First-principles data

| crystal | symmetry | theory | result | experiment |
|---|---|---|---|---|
| Rh-Ir-In compound Rh$_4$IrIn$_5$ | P4/mmm | r2SCAN | colour CIELAB (L*) 74; colour CIELAB (a*) 0.00; colour CIELAB (b*) 3; colour CIELAB (C*) 3 | - |
| barium germanide Ba$_3$Ge$_4$ | Cmmm | r2SCAN | volume 32 Å³/atom | volume 31.12 Å³/atom (diffraction) |